First-principles data

InGa3Sb3As7 [R3m], on the lattice of InGa3Al3As7; DFT-HSE06; theoretical band gap E$_{g}$ 0.00 eV
B2 Fe1 Ni1 [Imma, no. 74]; DFT (LDA); theoretical band gap E$_{g}$ 0.00 eV
niobium diarsenide [C2/m, no. 12], +1.2% (001) biaxial strain; DFT-r2SCAN; theoretical band gap E$_{g}$ 0.00 eV; vs measured: unstrained NbAs2 (C2/m): band gap 0 eV (a metal, no gap)
Nb2 Pt2 S6 Se1 Te1 [Cm, no. 8]; DFT-r2SCAN; theoretical band gap E$_{g}$ 0.00 eV
TaPt [Pm-3m]; DFT-HSE06; theoretical band gap E$_{g}$ 0.00 eV; vs measured: TaPt (phase not stated): band gap 0 eV (a metal, no gap)
Se1 Sn1 Te1, two-dimensional structure; DFT-HSE06 (remark: doubtful: the gap is so narrow that the bands may be crossed or inverted); theoretical band gap E$_{g}$ 0.13 eV
P1 Pb1 Pt5 [P4/mmm, no. 123], -2.4% (110) biaxial strain; DFT-HSE06; theoretical band gap E$_{g}$ 0.00 eV
Al2 Ga2 P1 Sb3 [P1, no. 1]; DFT-HSE06; theoretical band gap E$_{g}$ 1.46 eV